{"formula": "MgBePbGeP4", "sg": "I-4", "xc": "PET-OMat-S (machine-learned potential)", "cell volume per atom [A^3/atom]": 21.9}
{"formula": "Ti4TaCo5", "sg": "P4/mmm", "xc": "GGA-PBEsol", "cell volume per atom [A^3/atom]": 12.8}
{"formula": "ErRuAuSn", "sg": "I-4m2", "xc": "GGA-PBEsol", "cell volume per atom [A^3/atom]": 18.7}
{"formula": "MoSeTe", "sg": "Imm2", "xc": "rVV10", "cell volume per atom [A^3/atom]": 24.0}
{"formula": "Sn2S3Se", "sg": "Cm", "xc": "rev-vdW-DF2", "cell volume per atom [A^3/atom]": 23.9}
{"formula": "Au6In5Bi", "sg": "R32", "xc": "PET-OMat-S (machine-learned potential)", "cell volume per atom [A^3/atom]": 23.9}
{"formula": "PtIn2", "sg": "I4/mcm", "experiment": "PtIn2 (Fm-3m): volume = 21.37 Å³/atom (diffraction)", "xc": "GGA-PBEsol", "cell volume per atom [A^3/atom]": 20.1}
{"formula": "MgSc6Sn", "sg": "P-6m2", "xc": "GGA-PBEsol", "cell volume per atom [A^3/atom]": 22.5}
{"formula": "Nb4Pt5", "sg": "I4/mmm", "xc": "PET-OMat-S (machine-learned potential)", "cell volume per atom [A^3/atom]": 16.6}
{"formula": "ZrTi6Si4", "sg": "R-3m", "xc": "r²SCAN", "cell volume per atom [A^3/atom]": 16.0}
{"formula": "PdPt3Cu2Al2", "sg": "Fmm2", "xc": "HSE", "cell volume per atom [A^3/atom]": 13.7}
{"formula": "SrPdIn2Ga2", "sg": "Cmc21", "xc": "r²SCAN", "cell volume per atom [A^3/atom]": 22.4}
{"formula": "L12 Ni3Ge", "sg": "Pm-3m", "xc": "TM", "cell volume per atom [A^3/atom]": 10.9}
{"formula": "Fr3KBr2Cl2", "sg": "Cmmm", "xc": "PET-MAD-S 1.6+D3(BJ) (machine-learned potential)", "cell volume per atom [A^3/atom]": 43.6}
{"formula": "InAl3BAs5", "sg": "R3m", "xc": "GGA-PBEsol", "cell volume per atom [A^3/atom]": 22.0}
{"formula": "BaRuRhP2", "sg": "I-4m2", "xc": "r2SCAN+SOC", "cell volume per atom [A^3/atom]": 19.9}
{"formula": "La2Ir2Al3", "sg": "C2/m", "xc": "r2SCAN+SOC", "cell volume per atom [A^3/atom]": 21.0}
{"formula": "Sr2Ca2MgAg", "sg": "P-1", "xc": "GGA-PBEsol", "cell volume per atom [A^3/atom]": 36.4}
{"formula": "rubidium hexachlorotellurate(IV)", "sg": "I4/m", "experiment": "Rb2TeCl6 (Fm-3m): volume = 29.77 Å³/atom (diffraction)", "xc": "r²SCAN", "cell volume per atom [A^3/atom]": 30.3}
{"formula": "MgCd2Zn5O8", "sg": "Pm", "xc": "AM05", "cell volume per atom [A^3/atom]": 12.8}
{"formula": "Nb3W6Ta2Mo", "sg": "Immm", "xc": "HSE", "cell volume per atom [A^3/atom]": 16.5}
{"formula": "MgSnGe2O6", "sg": "C2/c", "xc": "r²SCAN", "cell volume per atom [A^3/atom]": 14.3}
{"formula": "TiNb3NiCu3", "sg": "Pmm2", "xc": "SevenNet-0 (machine-learned potential)", "remark": "doubtful: it relaxed to a cell whose proportions differ from the given one's by over 8%", "cell volume per atom [A^3/atom]": 14.8}
{"formula": "Hf3ZrTa4Nb4", "sg": "Cm", "xc": "GGA-PBEsol", "cell volume per atom [A^3/atom]": 18.7}